First-principles data

According to LDA, alpha-gallia has a calculated band gap E_g of 2.7 eV. Measurements on it find a band gap of 5.1 eV (α, corundum). At the GGA-PBEsol level, a (10-10)-oriented surface of wurtzite Si₀.₅Ge₀.₅ in P6₃mc (H-terminated 13.6 Å slab) shows a calculated band gap E_g of 0.6 eV. In the lab, Si0.5Ge0.5 (alloy, amorphous) shows an optical gap of 1.45 eV (film, hydrogenated a-Si,Ge:H, about 50 at.% Ge, glow discharge, Tauc plot). At the LDA level, a (100)-oriented surface of MnVSi₂ in P2₁ (slab thickness = 4.6 Å) (remark: doubtful: the gap is so narrow that the bands may be crossed or inverted) shows a calculated band gap E_g of 0.0 eV. At the GGA-PBEsol level, a (010)-oriented surface of HfO₂ (hafnium dioxide) in Pca2₁ (slab thickness = 15.0 Å) shows a calculated band gap E_g of 3.7 eV. As measured, bulk HfO2 (monoclinic, P21/c) has a band gap of 5.7 eV. According to HSE03, ZrO₂ (zirconium oxide) in P4₂/nmc has a calculated band gap E_g of 5.4 eV. Measurements on it find a band gap of 5.8 eV (tetragonal). At the BLYP+D3(BJ) level, ordered Cd₀.₅Zn₀.₅Te in Pmn2₁ shows a calculated band gap E_g of 0.8 eV. According to GGA-PBEsol, a (110)-oriented surface of TiWRh₂ in P4/mmm (slab thickness = 7.9 Å) has a calculated band gap E_g of 0.0 eV. According to PBE0@PBE, a (010)-oriented surface of SnSi₂Ge₃ in Imm2 (H-terminated 6.1 Å slab) has a calculated band gap E_g of 2.3 eV. According to HSE06@PBE, InAlAsP in P3m1 has a calculated band gap E_g of 1.9 eV. At the PBE0 level, ordered In₀.₅Ga₀.₅P in Cm shows a calculated band gap E_g of 2.3 eV. Experiment gives In0.5Ga0.5P (alloy) a band gap of 1.99 eV (13 K, direct). At the HSE level, a (11-20)-oriented surface of ordered Sn₀.₂₅Si₀.₇₅ in P3m1 (H-terminated 6.1 Å slab) shows a calculated band gap E_g of 2.7 eV. According to GGA-PBE, a (11-20)-oriented surface of CSi₃ in P3m1 (slab thickness = 8.4 Å) (remark: doubtful: the gap is so narrow that the bands may be crossed or inverted) has a calculated band gap E_g of 0.1 eV. At the GGA-PBE level, a (100)-oriented surface of orthorhombic MnCoSi (slab thickness = 11.4 Å) shows a calculated band gap E_g of 0.0 eV. According to PBE0@PBE, Sn2SSe3 in P21/m has a calculated band gap E_g of 2.1 eV. At the PBE0@PBE level, a (0001)-oriented surface of GaInO₃ in R-3 (slab thickness = 9.4 Å) shows a calculated band gap E_g of 4.2 eV. When bulk GaInO3 (β-Ga2O3 type, C2/m) is measured, the band gap is 3.3 eV (approximate). At the TPSS level, Cr₂MoO₉ in Cmmm shows a calculated band gap E_g of 0.0 eV. According to HSE03, beta-HgS in F-43m has a calculated band gap E_g of 0.2 eV. As measured, HgS (F-43m) has an optical gap of 0.54 eV (film, absorption edge from transmission and reflection). According to HSE06@PBE, Na2BrF in P4/mmm has a calculated band gap E_g of 5.8 eV. According to r²SCAN, MgCd2Se2S in P21 has a calculated band gap E_g of 2.0 eV. According to GGA-PBE, the (110) surface of NaC in I41/acd (9.5 Å film) has a calculated band gap E_g of 3.3 eV. According to GGA-PBE, BeZnO₂ in I-42d has a calculated band gap E_g of 2.7 eV. According to vdW-DF-C09, a (100)-oriented surface of CaLaAlO₄ in I4mm (slab thickness = 7.4 Å) has a calculated band gap E_g of 3.6 eV. At the HSEsol level, a (11-20)-oriented surface of Mg₂CdZn₂S₅ in R3m (slab thickness = 5.9 Å) shows a calculated band gap E_g of 3.6 eV. According to GGA-PBEsol, Ge2TeS in P4/mmm has a calculated band gap E_g of 0.0 eV.